First-principles data

HSE06 gives CrGeON [Pmc2₁, #26] a computed band gap of 1.35 eV.

HSE06 gives Rb3Mg2Br7 [Cmmm] a computed band gap of 4.49 eV.

r2SCAN predicts that Ru₄EuB₄ [I4₁/acd, #142] has a computed band gap of 0.00 eV.

r2SCAN+rVV10 predicts that BaBiSb [Cmcm] has a computed band gap of 0.00 eV.

HSE06 predicts that Fe₂LuO₄ [Pm, #6] has a computed band gap of 1.55 eV. Measurements on Fe2LuO4 (R-3m) find a band gap of 0.5 eV (optical spectroscopy).

HSE06 predicts that PaIn₂Ba₃O₉ [P-3m1, #164] has a computed band gap of 0.00 eV.

HSE06 gives VPd₂Se₃ [P2₁/m, #11] a computed band gap of 0.00 eV.

HSE06 gives ZnN₄H₈Cl₂ [C2/m, #12] a computed band gap of 6.38 eV.

r2SCAN gives MnTiLaGe₂ [I-4m2, #119] a computed band gap of 0.00 eV.

r2SCAN+rVV10 predicts that KH₃Se₂O₆ [Pbcn, #60] has a computed band gap of 5.02 eV. Measurements on it find an optical gap of 4.9 eV (single crystal, 298 K, approximate value, optical absorption edge).

HSE06 gives C₁₈H₁₄Cl₂N₂Zn [P-1, #2] a computed band gap of 3.68 eV.

HSE06 predicts that Cs2NbSeS2 [C2/m] has a computed band gap of 1.82 eV.

r2SCAN gives ordered NiRh₂Ga₀.₅Al₀.₅ [P4/mmm, #123] a computed band gap of 0.00 eV.

HSE06 gives C₁₇H₁₉IN₂O [P-1, #2] a computed band gap of 2.99 eV.

r2SCAN+U predicts that Rb2KCeCl6 [P21/c] has a computed band gap of 2.18 eV.

HSE06 predicts that Au8Ga2Ge [C2/m] has a computed band gap of 0.00 eV.

GW (G0W0@r2SCAN) predicts that MgHgO2 [C2/c] has a computed band gap of 3.71 eV.

HSE06 predicts that MoVO₅ [Cm, #8] has a computed band gap of 1.52 eV. When MoVO5 (P4/n) is measured, the optical gap is 0.9 eV (direct allowed extrapolation, lower of two edges, photoacoustic spectroscopy).

HSE06 gives Pm₃Nd₂PrN₆ [C2/m, #12] (remark: 4f levels left out) a computed band gap of 0.58 eV.

HSE06 gives CaMnO3 [Cmcm] a computed band gap of 2.01 eV. Measurements on CaMnO3 (Pnma) find an optical gap of 1.55 eV (at room temperature, from the onset of optical conductivity).

r2SCAN gives Rh₆Hf₅Sc [Cmmm, #65] a computed band gap of 0.00 eV.

r2SCAN+U predicts that Mg3V4(PO4)6 [P-1] has a computed band gap of 1.69 eV.

r2SCAN predicts that RbTlAgF6 [C2] has a computed band gap of 1.29 eV.

r2SCAN gives Fe2Ni8Sn [C2/m] a computed band gap of 0.00 eV.

HSE06 predicts that Ru₃Sr₆O₁₄ [P3, #143] has a computed band gap of 1.14 eV.

HSE06 gives TcRb₅O₄F₂ [Amm2, #38] a computed band gap of 2.36 eV.

HSE06 predicts that KAl₂O₆P [C2/c, #15] has a computed band gap of 6.51 eV.

HSE06 gives C₈H₂₀Cu₃N₂O₁₄P₄ [P-1, #2] a computed band gap of 4.02 eV.

HSE06 gives SbAs2Se6 [C2/c] a computed band gap of 0.00 eV.

HSE06 gives PaInTlBr₆ [P-31c, #163] a computed band gap of 3.31 eV.

r2SCAN gives Au₂Pd₆Fe [C2/m, #12] a computed band gap of 0.00 eV.

r2SCAN gives Ir₃FeCr₂ [Cmmm, #65] a computed band gap of 0.00 eV.